Calculated properties

| formula | space group | system | functional | result | expt. |
|---|---|---|---|---|---|
| AcYS3 | Pnma, no. 62 | - | r²SCAN | total magnetic moment per atom 0.00 μB/atom | - |
| Th2Ni3IrGe4 | P4mm | - | r²SCAN | formation energy -0.76 eV/atom | - |
| URbF4 | P-6, no. 174 | - | r²SCAN | D_calc 6.77 g/cm3; decomposition energy (negative if stable) -15 meV/atom; energy of cohesion 5.27 eV/atom | - |
| GaAgTe2 | I-42d, no. 122 | - | the RPA on formation and cohesion (on PBEsol's orbitals) | energy of formation from the elements within the RPA -0.32 eV/atom; cohesive energy in the random-phase approximation 2.73 eV/atom | formation enthalpy -119.6 kJ/mol (298 K, EMF), cohesive energy 2.81 eV per atom (heat of atomization) |
| URbO3 | Pm-3m, no. 221 | - | HSE | theoretical Eg 3.74 eV | - |
| CaCsCl3 | R-3c, no. 167 | - | GW (G0W0 from r2SCAN) | theoretical Eg 8.56 eV | - |
| Li4GeO4 | P-43m, no. 215 | - | r2SCANh | theoretical smallest valence-to-conduction band separation at the same k-point 5.97 eV; D_calc 3.39 g/cm3; decomposition energy (negative if stable) 136 meV/atom | - |
| CuPt-ordered AlGaAs2 | R3m, no. 160 | - | r2SCANh | theoretical Eg 1.85 eV | - |
| PtNaAs | P6_3/m, no. 176 | - | r²SCAN | D_calc 7.53 g/cm3; energy of cohesion 3.76 eV/atom; density of states at the Fermi level 0.33 per eV per atom | - |
| La2BaTe4 | I-42d, no. 122 | non-spin-polarized | r2SCAN+rVV10 | atomic volume 34.3 Å³ per atom | - |
| (010) β-MoB surface | - | - | r²SCAN | specific surface energy 2.80 J/m2 | - |
| NaAlS2 | I-42d | - | r2SCAN+rVV10 | atomic volume 22.0 Å³ per atom | - |
| AlAsO3 | R-3, no. 148 | - | r2SCAN+D4 | total magnetic moment per atom 0.00 μB/atom | - |
| KBeF3 | P21 | - | r2SCAN+rVV10 | D_calc 2.69 g/cm3; decomposition energy (negative if stable) 11 meV/atom; energy of cohesion 4.89 eV/atom | - |
| Cd2TeI2 | P3m1, no. 156 | - | r2SCAN+rVV10 | total magnetic moment per atom 0.00 μB/atom | - |
| CoTiB | P-62m, no. 189 | compare: mixture | RPBE | volume V from the Hammer–Hansen–Nørskov functional (RPBE) 10.48 Å³ per atom; ΔEf (RPBE) -0.685 eV/atom | - |
| AgCs2BSe4 | Pc, no. 7 | - | r2SCAN+rVV10 | atomic volume 33.4 Å³ per atom | - |
| BaCu2Cd(CN)4 | P4/mmm | - | r²SCAN | total magnetic moment per atom 0.00 μB/atom | - |
| cubic Fe2CuO4 | Fd-3m, no. 227 | - | r2SCAN+rVV10 | formation energy -1.35 eV/atom | Fe2CuO4 (phase not stated): formation enthalpy -230.69 kcal/mol (single crystal, 298 K) |
| LiCr2O4 | C2/c | - | r2SCAN+U | total magnetic moment per atom 0.00 μB/atom | - |
| Sr2Sc2B4O11 | P-1, no. 2 | - | r²SCAN | total magnetic moment per atom 0.00 μB/atom | - |
| CsZnP | P63/mmc | - | GGA-PBE | D_calc 4.37 g/cm3; energy of cohesion 2.18 eV/atom | - |
| ZnPtSc | Cmcm, no. 63 | - | r²SCAN | atomic volume 17.1 Å³ per atom | - |
| Fe4Rb3Cl12 | R-3, no. 148 | - | r2SCAN+U+rVV10 | total magnetic moment per atom 0.00 μB/atom | - |
| CuLaSi | P6_3/mmc, no. 194 | - | GGA-PBEsol | atomic volume 20.7 Å³ per atom | volume 21.41 Å³/atom (diffraction) |
| ZrSiS4 | I-42m, no. 121 | - | optB86b-vdW | theoretical Eg 0.97 eV | - |
| Ta3Cu2S6 | Cm, no. 8 | - | GGA-PBE | D_calc 7.37 g/cm3; decomposition energy (negative if stable) 9 meV/atom; energy of cohesion 5.43 eV/atom; density of states at the Fermi level 0.28 per eV per atom | - |
| Al2RaTe4 | I422, no. 97 | - | r2SCAN+rVV10 | total magnetic moment per atom 0.00 μB/atom | - |
| Ti3O | P-31c | - | GGA-PBE | D_calc 4.85 g/cm3; decomposition energy (negative if stable) -16 meV/atom; energy of cohesion 6.14 eV/atom; density of states at the Fermi level 0.57 per eV per atom | - |
| Zn3Ni2Ca | P6/mmm, no. 191 | - | r²SCAN | D_calc 6.36 g/cm3; energy of cohesion 2.94 eV/atom; density of states at the Fermi level 0.502 per eV per atom | - |
| Ca3BaAs2O | I4mm, no. 107 | - | r2SCAN+rVV10 | atomic volume 24.7 Å³ per atom | - |
| Al2NaKS4 | P2_1, no. 4 | - | r2SCAN+rVV10 | total magnetic moment per atom 0.00 μB/atom | - |